Calculated properties

Compound, Symmetry, System, observed, Method, Remark, Result
nickel ruthenium silicide NiRu15Si16, Fm-3m, -, -, DFT (r2SCAN), -, "maximum atomic magnetic moment μ_max 0.49 μ_B; magnetic polarization J 0.00 T; magnitude of the spin polarization at the Fermi level 0.00 %; lowest energy among non-FM spin configurations, referenced to FM -20 meV per magnetic atom"
potassium cobalt oxide KCoO, I4/mmm, -, -, DFT (r2SCAN), -, density 3.21 g/cm³; formation energy with respect to competing phases 121 meV atom⁻¹; E_coh 3.83 eV/atom
SnGeO3, R-3c, -, -, DFT (r2SCAN), -, density 5.16 g/cm³; E_coh 4.80 eV/atom
orthorhombic BiB3O6, -, -, BiB3O6 (C2): volume = 11.13 Å³/atom (diffraction), r²SCAN+rVV10, -, average volume per atom 8.7 A^3/atom
C16H17O2N, P2_1, -, -, r²SCAN+D4, -, net magnetic moment μ 0.00 Bohr magnetons per atom
Cu4In3AlSe8, P1, (001) surface, -, r²SCAN+rVV10, -, E_vac − E_CBM (semilocal DFT) 4.84 eV; E_vac − E_VBM (semilocal DFT) 5.17 eV
CuBe2BS4, Pmn2_1, Ni_Cu, -, "r²SCAN, against HSE06's band edges", -, position of the defect's donor level below E_CBM 2.73 eV; energy of the defect's acceptor level (E_VBM = 0) 2.32 eV; deepest defect level measured from the nearest band edge 1.34 eV; peak position of the acceptor luminescence band 2.08 eV; classical capture barrier 4.63 eV
Ta35WN18, P1, (100) surface, -, DFT (r2SCAN), -, surface energy 2.95 J m-2
Pt12Si5, P4/n, -, -, DFT (r2SCAN), -, B_0 219 GPa
sodium titanium nitride Na6Ti14N21, P-3, -, -, DFT (r2SCAN), -, shear modulus 96 GPa; elastic modulus 238 GPa
lead oxide PbO, Pnma, -, "PbO (phase not stated): density = 9.5 g/cm³ (given as specific gravity), cohesive energy = 661.5 kJ/mol (298.15 K, atomisation enthalpy at 298 K)", r²SCAN+rVV10, -, density 9.87 g/cm³; formation energy with respect to competing phases 35 meV atom⁻¹; E_coh 4.21 eV/atom
indium aluminum antimonide InAlSb2, P-4m2, -, -, G0W0@r²SCAN (with r²SCAN's spin-orbit coupling added), -, calculated lowest direct energy gap at the G0W0 level including spin–orbit interaction 1.17 eV; calculated offset of the smallest direct gap above the band gap in G0W0 with SOC 0.00 eV
magnesium zinc selenide MgZn4Se5, I-4m2, -, -, r²SCAN+rVV10, -, formation energy per atom -0.94 eV/atom
lead bismuth telluride PbBi2Te7, P-3m1, -, -, r²SCAN+rVV10, -, average volume per atom 34.6 A^3/atom
rhodium tin sulfide Rh2Sn3S3, R-3, (10-11) facet, -, r²SCAN+rVV10, -, surface energy 1.13 J m-2
cesium rhodium aluminum telluride CsRh10Al8Te2, P4/mmm, -, -, DFT (PBEsol), -, formation energy per atom -0.95 eV/atom
CsCuHgSnS4, C2, -, -, r²SCAN+rVV10, -, net magnetic moment μ 0.00 Bohr magnetons per atom
potassium thallium telluride KTlTe2, I4/mcm, -, -, r²SCAN+rVV10, -, average volume per atom 34.3 A^3/atom
(0001)-oriented K2Ba4C12H7 surface, P-3m1, -, -, r²SCAN+rVV10, -, work function Φ 2.95 eV
MgIn2SiN4, Pmn2_1, -, -, hybrid DFT (HSE06), -, calculated bandgap energy 2.67 eV
hafnium aluminum carbide Hf7Al2C5, R-3m, -, -, DFT (r2SCAN), -, average volume per atom 14.9 A^3/atom
Ga2SeS, R3m, -, -, DFT (r2SCAN), -, net magnetic moment μ 0.00 Bohr magnetons per atom
Cu-Zn-Al compound Cu4ZnAl, Amm2, (100) facet, -, DFT (r2SCAN), -, surface energy 1.35 J m-2
Na2ZnSiSe4, P4/nbm, -, -, r²SCAN+rVV10, -, net magnetic moment μ 0.00 Bohr magnetons per atom
Ru-Rh compound Ru3Rh, R-3m, -, -, DFT (r2SCAN), -, average volume per atom 13.6 A^3/atom
yttrium hafnium oxide Y2HfO5, P-1, -, -, DFT (r2SCAN), without LO-TO splitting, highest Γ-point phonon frequency 704 cm-1
tantalum vanadium mercury carbide TaVHgC, P-3m1, (0001) facet, -, DFT (r2SCAN), -, work function Φ 4.55 eV
BaSiO3, P2_12_12_1, -, -, hybrid DFT (HSE06), -, calculated bandgap energy 6.35 eV
Ca3MgCdSb2Te2, R3m, -, -, G0W0@r²SCAN (with r²SCAN's spin-orbit coupling added), -, calculated lowest direct energy gap at the G0W0 level including spin–orbit interaction 1.88 eV; calculated offset of the smallest direct gap above the band gap in G0W0 with SOC 0.06 eV
copper gallium iridium oxide Cu3Ga2IrO6, C2/m, -, -, DFT (r2SCAN), -, density 7.55 g/cm³; formation energy with respect to competing phases 54 meV atom⁻¹; E_coh 4.66 eV/atom
tantalum sulfide Ta3S, P4/nmm, -, -, r²SCAN+D4, -, exfoliation energy per unit area 32.1 meV/Å²; exfoliation energy excluding the vdW contribution 13.0 meV/Å²
TiNi2Si2, I4/mmm, -, -, DFT (r2SCAN), -, B_0 180 GPa